K2Fe3(P2O7)2·2H2O (P21/c): calculated and measured properties

### Volume
| source | value | notes |
|---|---|---|
| expt. | 11.87 Å³/atom | 173 K, diffraction |
| r2SCAN+U | 11.92 Å³/atom | calculated |